Calculated properties

Task: estimate the r2SCAN meta-GGA result for a 2D sheet of SnO (stannous oxide) (keeping the PbO lattice).
Answer: EA 2.70 eV

Q: What does DFT (PBE) give for MoCrNi2 (space group P4/mmm, no. 123) (remark: doubtful; without LO-TO splitting)?
A: The highest-frequency Γ mode without LO–TO splitting is 258 cm-1.

Task: estimate the DFT (PBEsol) result for cubic Laves phase LaMg2.
Answer: E_form -0.12 eV/atom

Q: What does MACE-MPA-0 (machine-learned potential) give for PbHfO3 (lead hafnate) (space group Amm2, no. 38) ((100) in-plane biaxial strain of +2.4%)?
A: The strain energy is 12.56 meV atom⁻¹ and the mean in-plane normal stress in the tension-positive convention is 5.221 GPa.

Task: estimate the rev-vdW-DF2 result for NaLaHf2O6 (space group I-42m, no. 121) (remark: doubtful: it includes the strain energy of another functional's geometry).
Answer: E_form -3.48 eV/atom

Task: estimate the r2SCAN meta-GGA result for a 2D sheet of PtTe2 (platinum ditelluride).
Answer: EA 4.09 eV

Task: estimate the RPBE result for Lu6AuCd (space group Pm-3, no. 200).
Answer: density of states within about 0.2 eV of the Fermi energy 1.186 states/eV per atom

Task: estimate the GLLB-SC result for cubic sodium selenoantimonate ((001) in-plane biaxial strain of -1%).
Answer: theoretical smallest valence-to-conduction band gap at the same k-point 1.969 eV

Task: estimate the MACE-MPA-0 (machine-learned potential) result for V3AgZn8 (space group P4/mmm, no. 123).
Answer: elastic stiffness coefficient c44 84.05 GPa

Task: estimate the DFT (PBEsol) result for Al2NP (space group R3m, no. 160) (uniaxial strain ∥ [1-100]: -0.5%) (remark: without LO-TO splitting).
Answer: highest-frequency Γ mode without LO–TO splitting 641 cm-1

Q: What does AM05 give for NaAgLu2O4 (space group I-4m2, no. 119)?
A: The E_form is -2.50 eV/atom.

Q: What does LDA+SOC give for AlNbRu6 (space group P4/mmm)?
A: The density of states within about 0.2 eV of the Fermi energy is 1.314 states/eV per atom.

Q: What does r2SCAN meta-GGA give for Ga4Al2N3As3 (space group P3m1, no. 156)?
A: The E_form is -0.41 eV/atom.

Task: estimate the HSE06@PBE result for YLuAl2O6 (space group P-3m1, no. 164) ((0001) in-plane biaxial strain of -1.6%).
Answer: theoretical energy gap 5.50 eV

Task: estimate the DFT (PBEsol) result for HfNbTi2Si4 (space group Pmmm, no. 47).
Answer: volume 15.3 Å³/atom

Q: What does PET-MAD-S 1.6 (machine-learned potential) give for WSiC2 (space group P3m1, no. 156) ((10-10) in-plane biaxial strain of -2.4%)?
A: The volume is 11.1 Å³/atom.

Q: What does GFN1-xTB (tight binding) give for ScTi3C4 (space group Cmmm) (+1.5% biaxial strain in the (010) plane)?
A: The strain energy is 5.868 meV atom⁻¹ and the mean in-plane normal stress in the tension-positive convention is 5.932 GPa.

Task: estimate the r2SCAN meta-GGA result for ordered Sn0.375Ge0.625 (space group Pm, no. 6) ((001) in-plane biaxial strain of +1%).
Answer: volume 27.9 Å³/atom

Q: What does r2SCAN meta-GGA give for IrCu2Al (space group R3m, no. 160) (at 5 GPa)?
A: The density of states within about 0.2 eV of the Fermi energy is 0.418 states/eV per atom.

Q: What does B3PW91 give for ordered InP0.5As0.5 (space group P-4m2, no. 115)?
A: The theoretical smallest valence-to-conduction band gap at the same k-point is 1.258 eV.

Q: What does DFT-LDA give for Sn5C3Ge2 (space group R3m, no. 160) (remark: doubtful)?
A: The density of states within about 0.2 eV of the Fermi energy is 0.285 states/eV per atom.

Q: What does DFT (PBEsol) give for Ti5SiN8 (space group F-43m, no. 216) ((001) in-plane biaxial strain of +1%)?
A: The CBM effective mass is 0.24 m0.

Task: estimate the DFT-LDA result for VMnZn6 (space group P4/mmm) (-1.6% biaxial strain in the (001) plane).
Answer: net magnetization 0.17 μ_B/atom

Task: estimate the DFT (PBE) result for Ga3Al5As8 (space group P3m1) (P3m1 order with 25% unlike pairs).
Answer: volume 23.6 Å³/atom

Q: What does DFT (PBE) give for D022 NbPd3 (space group I4/mmm, no. 139)?
A: The volume is 15.6 Å³/atom.
As measured, it has a volume of 15.01 Å³/atom (diffraction).

Task: estimate the DFT (PBE) result for MgHg3S2Te2 (space group P3m1, no. 156).
Answer: lowest ω_opt(Γ) (< 0 if imaginary) 17.01 cm-1

Q: What does DFT (PBE) give for Ba2TiMnSb4 (space group I-4m2, no. 119) (shear strain of +2.25% between the [110] and [001] directions) (remark: doubtful)?
A: The mean distance to the closest neighbouring atom is 3.045 angstrom, the shortest Sb–X distance (X in the first shell) is 2.754 angstrom and the first-shell Sb bond distance (max.) is 3.156 angstrom.

Q: What does TPSS give for HgCoO2 (space group R3m) (remark: not the ground state)?
A: The density of states within about 0.2 eV of the Fermi energy is 0.336 states/eV per atom, the average band velocity magnitude at EF is 2.179 10⁵ m/s, the spin polarisation of the electronic states near the Fermi level is 69.70 % and the highest spin magnetic moment among all atomic sites is 0.957 μ_B.

Q: What does WC give for ZrVN2 (space group P4/mmm, no. 123)?
A: The density of states within about 0.2 eV of the Fermi energy is 0.724 states/eV per atom and the average band velocity magnitude at EF is 4.059 10⁵ m/s.

Task: estimate the DFT (PBE) result for L12 Ag3In (+3% [001] uniaxial strain, lateral dimensions fixed).
Answer: mean distance to the closest neighbouring atom 2.995 angstrom, shortest In–X distance (X in the first shell) 2.995 angstrom and first-shell In bond distance (max.) 3.041 angstrom

Task: estimate the DFT (PBEsol) result for half-Heusler ScNiSb.
Answer: G_VRH 73.88 GPa, aggregate Young's modulus Y (VRH) 182.8 GPa, elastic stiffness coefficient c11 219.9 GPa, elastic stiffness coefficient c12 64.05 GPa and elastic stiffness coefficient c44 71.29 GPa

Q: What does DFT-LDA give for GeBi2Sb2Te7 (space group P-3m1, no. 164) (uniaxial strain ∥ [11-20]: -1.5%)?
A: The strain energy is 1.364 meV atom⁻¹ and the uniaxial stress (+ tensile, − compressive) is -0.958 GPa.